Calculated properties

According to DFT-HSE06, Ga<sub>5</sub>IrSi<sub>3</sub>O<sub>15</sub> (space group #11) has a magnetic moment of 0.00 μB/atom.
At the DFT-r2SCAN level, Sr<sub>3</sub>PtZr<sub>2</sub>O<sub>9</sub> (space group #14) shows an overpotential of oxygen evolution of 0.40 V, a free energy of the step from OH to O of 1.57 eV, a free energy of adsorbed OH of 0.55 eV and a distance from 1.6 eV of the free energy of the step from OH to O of 0.03 eV.
In the lab, Ni (Fm-3m) shows a cohesive energy of 4.44 eV per atom (extrapolated to 0 K). In the lab, Ni (fcc, Fm-3m) shows a density of 8.9 g/cm³ (298 K). At the DFT-r2SCAN level, Ni (space group #213) shows a density of 9.06 g/cm³, an energy above competing phases of 112 meV/atom, a cohesive energy of 4.54 eV/atom and a states at Fermi level of 1.74 per eV per atom.
According to r²SCAN+U+rVV10, CuSi<sub>2</sub>O<sub>5</sub> (space group #55) (remark: the magnetic order is undecided) has a magnetic moment of 0.12 μB/atom.
According to the study of doping limits (r²SCAN+rVV10, against HSE06's band edges), wurtzite GaSb (space group P63mc) has a p-type doping limit above the valence-band top of -0.99 eV and a n-type doping limit below the conduction-band bottom of -0.15 eV.
At the RPA, on RPBE's structures level, the (001) Ru<sub>2</sub>TiAl surface (space group #139) shows an adsorption energy of CO in the RPA of -1.72 eV.
At the RPBE level, the (112) PtZn<sub>3</sub> surface (space group #139) (slab: large) (remark: relaxed again to a volume 8% larger than its try's) shows an adsorption energy of O by RPBE of 0.31 eV, an adsorption energy of CO by RPBE of -0.76 eV and an adsorption energy of O less that of CO by RPBE of 1.06 eV.
According to r²SCAN+U, Ba<sub>4</sub>Sr<sub>5</sub>Mn<sub>8</sub>TiO<sub>27</sub> (space group #160) has a volume of 13.0 Å³/atom.
As measured, MnP (Pnma) has a volume of 12.34 Å³/atom (diffraction). According to DFT-r2SCAN, B31 MnP has a volume of 12.3 Å³/atom.
According to DFT-r2SCAN, TaNiPd<sub>2</sub> (space group #139) has a volume of 14.2 Å³/atom.
According to DFT-r2SCAN, LaMnSb<sub>2</sub> (space group #129) has a formation energy of -0.86 eV/atom.
According to DFT-r2SCAN, Mg<sub>2</sub>OTe (space group #129) has a density of 4.54 g/cm³, an energy above competing phases of 148 meV/atom and a cohesive energy of 4.00 eV/atom.
According to r²SCAN+U, scaled to measurement, SrZnO<sub>2</sub> (space group #62) has an energy of Mn²⁺'s emission from r2SCAN+U of 2.18 eV.
At the r²SCAN, from the Fermi surface level, WTcIr2 (space group Cmcm) shows a mean plasma frequency of 5.26 eV.
According to HSE06 with spin-orbit coupling where it matters, over all directions, Hf<sub>3</sub>GeO<sub>8</sub> (space group #215) (carriers: electrons) has an electron effective mass of 1.60 m_e.
At the DFT-r2SCAN level, ordered Na0.5Li0.5Te0.5S1.5 (space group P21/c) shows a formation energy of -0.81 eV/atom.
According to DFT-r2SCAN, ThHf<sub>2</sub>N<sub>2</sub> (space group #166) has a shear modulus of 108 GPa and a Young's modulus of 268 GPa.
At the DFT-r2SCAN level, Ga<sub>8</sub>Al<sub>7</sub>Ge<sub>2</sub>SiAs<sub>14</sub> (space group #42) shows a calculated band gap of 0.00 eV.
According to r²SCAN+rVV10, K<sub>2</sub>SnSe<sub>2</sub>S (space group #12) has a formation energy of -1.06 eV/atom.
According to DFT-r2SCAN, PbZn(BO<sub>3</sub>)<sub>2</sub> (space group #14) has a bulk modulus of 145 GPa.
According to DFT-HSE06, Tb<sub>2</sub>Hf<sub>2</sub>O<sub>7</sub> (space group #40) (remark: 4f levels left out) has a calculated band gap of 5.54 eV.
At the RPBE level, the (010) Sc<sub>7</sub>ZrNiCuGe<sub>6</sub> surface (space group #2) shows an adsorption energy of N by RPBE of -1.00 eV.
According to DFT-HSE06, BaBiO<sub>3</sub> (space group #148) has a calculated band gap of 2.44 eV.
Experimentally, SrCO3 (Pnma) has a volume of 12.84 Å³/atom (diffraction). At the r²SCAN+U level, calcite-type SrCO3 (space group R-3c) shows a volume of 14.4 Å³/atom.
According to DFT-r2SCAN, La<sub>5</sub>NiBi<sub>3</sub> (space group #189) has a calculated band gap of 0.00 eV.
According to DFT-r2SCAN, the (131) Ta<sub>3</sub>NbSi<sub>2</sub> surface (space group #65) has a work function of 4.37 eV.
At the DFT-r2SCAN level, MnAuSe<sub>2</sub> (space group #194) (elements: metals) shows an energy of the cheapest swap of two unlike atoms of 1.09 eV.
According to a fit to the RPA's screening (on r²SCAN's bands), BaLu2Hf4S12 (space group P-1) has an inverse range of the screening of 1.26 Å⁻¹.
According to band alignment (HSE06, as a correction to r²SCAN+rVV10), the (001) Tl<sub>2</sub>WOS<sub>3</sub> surface (space group #62) (against: water) has a margin for making hydrogen at pH 7 by HSE06 of 1.29 eV, a margin for making oxygen at pH 7 by HSE06 of 0.61 eV and a limiting margin for splitting neutral water by HSE06 at the most stable face of 0.61 eV.
Experimentally, NaGe3P3 (Pmc21) has a band gap of 2.06 eV (powder, diffuse reflectance). At the DFT-HSE06 level, NaGe3P3 (space group Pnma) shows a calculated band gap of 0.55 eV.
At the DFT-r2SCAN level, Hf<sub>2</sub>TiO<sub>6</sub> (space group #14) shows an electron self-trapping energy of 0.83 eV, a depth of the self-trapped electron's level of 1.65 eV and a self-trapping energy of an electron on a metal or metalloid of 0.83 eV.
At the r²SCAN+rVV10 level, TlBiTe<sub>2</sub> (space group #166) shows a magnetic moment of 0.00 μB/atom.